First-principles data

HSE06 with spin-orbit coupling where it matters, at 300 K gives SiTe (silicon monotelluride) (space group R3m) a valence-band DOS effective mass m<sub>d</sub>* from HSE06 of 0.44 m_e. r2SCAN+rVV10 gives the (0001) surface of Zr2InN (space group P63/mmc) a surface energy per unit area of 2.06 J/m^2. DFT (r2SCAN) predicts that Ta<sub>4</sub>Sr<sub>3</sub>O<sub>12</sub> (space group Im-3) has a bulk modulus of 193 GPa. DFT (r2SCAN) predicts that a (21-30) slab of BaSi<sub>3</sub>O<sub>4</sub> (space group P-62c) (remark: perhaps lowered by a distortion) has a surface energy per unit area of 0.10 J/m^2. DFT (r2SCAN) gives BiSnLa (space group Cmcm) a magnetization M of 0.00 μ_B/atom. r2SCAN+rVV10 predicts that a (110) slab of alpha-copper indium selenide has an ionisation potential from a semi-local functional of 5.04 eV and a semilocal EA of 4.88 eV. As measured, CuInSe2 (I-42d) has an electron affinity of 4.58 eV. As measured, CuInSe2 (I-42d) has an ionisation energy of 5.65 eV (single crystal, (011) face, photoelectron spectroscopy). DFT (r2SCAN) gives the (111) surface of La2Al4O9 (space group Pbam) a surface energy per unit area of 1.09 J/m^2. the study of a defect (r2SCAN+rVV10, against HSE06's band edges) gives interstitial Zn in MgHg4Se5 (space group I-4m2) a defect formation energy at mid-gap under the most favorable growth conditions of 0.13 eV and a formation energy of the interstitial with the Fermi level at midgap, referenced to the pure element of -1.02 eV. HSEsol predicts that TiBi<sub>8</sub>Y<sub>7</sub>Ca<sub>8</sub>Se<sub>32</sub> (space group C2/m) has a calculated density of 5.50 g cm⁻³ and an energy above the convex hull of competing phases of 33 meV atom⁻¹. r2SCAN+rVV10 gives In<sub>4</sub>ZnP<sub>4</sub>S (space group R3m) a magnetization M of 0.00 μ_B/atom. r2SCAN+rVV10 gives a (102) slab of Ga<sub>4</sub>GeAs<sub>2</sub>Se (space group I-42m) a surface energy per unit area of 0.83 J/m^2. DFT (r2SCAN) gives ScAl<sub>3</sub> (scandium trialuminide) (space group P6<sub>3</sub>/mmc) a shear modulus of 53 GPa and an E of 133 GPa. Measurements on ScAl3 (L1_2, Pm-3m) find a shear modulus of 68 GPa (298 K). Measurements on ScAl3 (Pm-3m) find a Young's modulus of 164.2 GPa (polycrystal, ultrasonic pulse echo). DFT (r2SCAN) gives Mo<sub>6</sub>Y<sub>35</sub>LaO<sub>72</sub> (space group P1) a heat of formation of -3.55 eV/atom. r2SCAN+rVV10 predicts that RuGa2 (space group Fddd) has a bulk modulus of 186 GPa. hybrid DFT (HSE06) gives CuLuS<sub>2</sub> (space group P3m1) a theoretical smallest valence-to-conduction band separation at the same k-point of 3.12 eV, a theoretical band gap with SOC of 2.53 eV, a calculated density of 6.31 g cm⁻³ and an energy above the convex hull of competing phases of -17 meV atom⁻¹. r2SCAN (on a learned potential's structures, which DFT didn't relax again where its forces were small, with any size correction from that potential's own relaxations) predicts that Sm(IO<sub>3</sub>)<sub>3</sub> (samarium(III) iodate) (space group P2<sub>1</sub>/c) (remark: here with no correction for the supercell's size) has a hydrogen interstitial migration energy along the most favorable pathway of 0.579 eV.